1. MgBeSi₂N₄ [I4̄]: r²SCAN volume 9.4 Å³ per atom
2. InSb, Zr-for-In substitution: a hydrogen-like model (on r2SCAN+rVV10's band mass) (remark: a hydrogen-like estimate) defect's deepest level by HSE06, from the nearer band edge 0.00 eV, Zr's donor level below the conduction-band bottom, by HSE06 0.00 eV
3. SrCa2O3 [I4/mmm]: HSEsol volume 14.6 Å³ per atom
4. Sc₂Co₂₁B₆ [Fm3̄m], (1 1 0) slab: r²SCAN surface energy 2.57 J/m²
5. Cu₂Ti₅O₁₁ [P1̄]: r2SCANh magnetic moment 0.00 μB per atom
6. SrPdAs [P6₃/mmc]: HSE06 calculated band gap 0.00 eV
7. Zr₂GeO₆ [C2/c]: GGA-PBEsol volume 10.8 Å³ per atom
8. CaNi48Rh15 [P-6m2]: r²SCAN largest atomic moment 0.96 μB, magnetisation 0.82 T, size of the spin polarisation at Fermi level 80 %, lead of parallel spins over the best other order 31 meV per magnetic atom
9. Hf3Ta3Sn2C4 [P-3m1]: r²SCAN magnetic moment 0.00 μB per atom
10. Ag₁₅Sn₂P₁₅N₃₂ [I4̄], (1 0 0) slab: r²SCAN surface energy 1.49 J/m²
11. Pd5Cu2Si [Pbam]: r²SCAN bulk modulus 180 GPa
12. Ba₂₇O₂₆(O₂) [I4/mmm], pH: 7: a Pourbaix diagram (r2SCAN, with tabulated energies of ions and oxides) driving force to decompose in water at pH 7 and 1.23 V 1.17 eV per atom, share of its atoms other than O and H that dissolve or leave as gas at pH 7 and 1.23 V 100 %, volume of the solids with oxygen that it turns into at pH 7 and 1.23 V, over its own 0.0
13. RePt2 [Immm], (001) surface: r²SCAN surface energy 2.33 J/m²
14. double perovskite Sr₂YTaO₆, (1 1 2) slab: r²SCAN surface energy 1.26 J/m²
15. Cs₄SnGeSi₂ [C2/c]: r2SCAN+rVV10 shear modulus 9 GPa, Young's modulus 22 GPa
16. Dy₁₀TiSi₉O₃₄ [Cm]: r²SCAN shear modulus 57 GPa, Young's modulus 152 GPa
17. RuOs [P6̄m2]: r²SCAN magnetic moment 0.00 μB per atom
18. CdBe₃Se₄ [Pmn2₁]: r2SCAN+rVV10 bulk modulus 73 GPa
19. pyrochroite Mn(OH)₂: r2SCAN+U+rVV10 bulk modulus 58 GPa; vs lab value: bulk modulus = 41 GPa (powder, neutron diffraction under pressure)
20. Ca₃WO₆ [R3̄]: HSE06 calculated least direct gap 4.90 eV
21. Ga₄GeSb₂Se [I4̄2m]: HSE06 calculated band gap 0.72 eV
22. SrCu₁₆In₈B₇HSe₃₁ [P1]: r2SCANh density 5.67 g/cm³
23. KAgIn₂S₄ [Pma2]: r2SCAN+rVV10 formation energy -0.68 eV per atom
24. KCrP [P4/nmm], compare: mixture: LDA volume in LDA 23.01 Å³ per atom, formation energy in LDA -0.367 eV per atom, largest moment on an atom in LDA 0.00 μB
25. NaSr₃Ge₂Ta₂O₁₂ [Pn3̄m]: r²SCAN (remark: the magnetic order is undecided) largest atomic moment 0.20 μB, magnetisation 0.05 T, size of the spin polarisation at Fermi level 99 %, lead of parallel spins over the best other order 2 meV per magnetic atom
26. ZrO₂ [P4₂/nmc]: HSE06 calculated least direct gap 5.80 eV, calculated band gap with spin-orbit coupling 5.71 eV; vs lab value: band gap = 5.8 eV (tetragonal); ZrO2 (tetragonal, P42/nmc): smallest direct gap = 5.87 eV (film, nanostructure, 5 nm layers in Al2O3 nanolaminate, Al2O3 absorption subtracted, optical transmission and reflection)
27. fluorite-type CoSi₂, no spin: r²SCAN formation energy -0.40 eV per atom; vs lab value: CoSi2 (CaF2 type, Fm-3m): formation enthalpy = -23.6 kcal/mol (298 K)
28. norbergite-type Fe₃BO₆: r2SCAN+U shear modulus 94 GPa, Young's modulus 244 GPa
29. TbCu₄Cd [F4̄3m]: r²SCAN density 9.54 g/cm³, energy above competing phases -50 meV/atom, states at Fermi level 0.43 per eV per atom
30. Cu3Ni2TaO6 [C2/m]: r2SCAN+U formation energy -1.55 eV per atom
31. Ni₅Cu₂Zn₆ [I4̄3m]: r²SCAN bulk modulus 151 GPa
32. CuCo₅Te₈ [F4̄3m]: r²SCAN formation energy -0.13 eV per atom